{"compound": "RbFeMo2O8", "space_group": "P-3m1", "method": "HSE06+D3", "remark": "D3 may have made this false; in its own antiferromagnetic order", "net magnetization [μ_B/atom]": 0.00}
{"compound": "cerium silicide CeSi", "space_group": "Pnma, orthorhombic", "lab value": "saturation moment per atom 0.875 μB (orthorhombic FeB-type, single crystal)", "method": "HSE06+D3", "net magnetization [μ_B/atom]": 0.73}
{"compound": "B2 RuAl", "method": "r2SCAN0", "net magnetization [μ_B/atom]": 0.10}
{"compound": "Heusler Rh2MnGe", "space_group": "Fm-3m", "lab value": "saturation moment per atom 1.155 μB (saturation magnetisation)", "method": "revPBE+D3", "remark": "in its own antiferromagnetic order", "net magnetization [μ_B/atom]": 0.00}
{"compound": "tetragonal CeC2", "space_group": "I4/mmm, tetragonal", "method": "revPBE", "net magnetization [μ_B/atom]": 0.00}
{"compound": "gallium vanadium sulfide GaV4S8", "space_group": "F-43m, cubic", "lab value": "saturation moment per atom 0.062 μB", "method": "r2SCAN+rVV10", "net magnetization [μ_B/atom]": 0.38}
{"compound": "hexagonal VB2", "method": "HSEsol", "net magnetization [μ_B/atom]": 0.00}
{"compound": "A15 Nb3Ir", "method": "PBE+D3", "net magnetization [μ_B/atom]": 0.00}
{"compound": "D022 VNi3", "space_group": "I4/mmm, tetragonal", "method": "MS2", "net magnetization [μ_B/atom]": 0.00}
{"compound": "alpha-NiS", "space_group": "P63/mmc", "method": "rVV10", "remark": "in its own antiferromagnetic order", "net magnetization [μ_B/atom]": 0.00}
{"compound": "L12-ordered CoPt3", "lab value": "saturation moment per atom 0.7 μB", "method": "DFT-PBE", "remark": "in its own antiferromagnetic order", "net magnetization [μ_B/atom]": 0.00}
{"compound": "cubic NiCr2O4", "lab value": "saturation moment per atom 0.0471 μB (spinel)", "method": "r2SCAN+D4", "remark": "in its own antiferromagnetic order", "net magnetization [μ_B/atom]": 0.00}
{"compound": "γ′-Fe4N", "space_group": "Pm-3m", "lab value": "saturation moment per atom 1.78 μB", "method": "r2SCAN+D4", "net magnetization [μ_B/atom]": 2.17}
{"compound": "C14 YOs2", "space_group": "P63/mmc", "method": "SCAN", "net magnetization [μ_B/atom]": 0.00}
{"compound": "hcp Sc", "space_group": "P63/mmc", "method": "DFT-PBEsol", "net magnetization [μ_B/atom]": 0.00}
{"compound": "cubic Laves phase LaRu2", "method": "BLYP", "net magnetization [μ_B/atom]": 0.00}
{"compound": "spinel LiTi2O4", "method": "r2SCAN0", "net magnetization [μ_B/atom]": 0.07}
{"compound": "manganese vanadium oxide MnV2O4", "space_group": "Fd-3m, cubic", "lab value": "saturation moment per atom 0.3 μB (spinel, 4.2 K)", "method": "HSEsol", "net magnetization [μ_B/atom]": 0.43}
{"compound": "B2 CoAl", "space_group": "Pm-3m, cubic", "method": "DFT-r2SCAN", "net magnetization [μ_B/atom]": 0.06}
{"compound": "GdAlO3 perovskite", "space_group": "Pnma", "method": "rVV10", "remark": "in its own antiferromagnetic order", "net magnetization [μ_B/atom]": 0.00}
{"compound": "nickel sulfide Ni3S4", "space_group": "Fd-3m, cubic", "method": "rev-vdW-DF2", "net magnetization [μ_B/atom]": 0.00}
{"compound": "CePO4", "space_group": "P21/c", "method": "optB86b-vdW", "net magnetization [μ_B/atom]": 0.17}
{"compound": "EuCdGeSe4", "space_group": "Ama2, orthorhombic", "method": "r2SCANh", "remark": "in its own antiferromagnetic order", "net magnetization [μ_B/atom]": 0.00}
{"compound": "corundum-type V2O3", "space_group": "R-3c, rhombohedral", "method": "revPBE+D3", "remark": "in its own antiferromagnetic order", "net magnetization [μ_B/atom]": 0.00}
{"compound": "cesium manganese bromide CsMnBr3", "space_group": "P63/mmc, hexagonal", "method": "optB88-vdW", "remark": "in its own antiferromagnetic order", "net magnetization [μ_B/atom]": 0.00}
{"compound": "LaOs4Sb12", "space_group": "Im-3", "method": "AM05", "net magnetization [μ_B/atom]": 0.00}
{"compound": "perovskite KNiF3", "method": "vdW-DF2", "remark": "in its own antiferromagnetic order", "net magnetization [μ_B/atom]": 0.00}
{"compound": "barium yttrium copper oxide BaY2CuO5", "space_group": "Pnma, orthorhombic", "method": "PBE+D3", "remark": "in its own antiferromagnetic order", "net magnetization [μ_B/atom]": 0.00}
{"compound": "uranium boride UB2", "space_group": "P6/mmm, hexagonal", "method": "r2SCAN+D3", "net magnetization [μ_B/atom]": 0.38}
{"compound": "B2 HfRu", "space_group": "Pm-3m", "method": "OFR2", "net magnetization [μ_B/atom]": 0.00}
{"compound": "USi2", "space_group": "I41/amd", "method": "optB88-vdW", "remark": "in its own antiferromagnetic order", "net magnetization [μ_B/atom]": 0.00}
{"compound": "delta-VN", "method": "vdW-DF-cx", "net magnetization [μ_B/atom]": 0.00}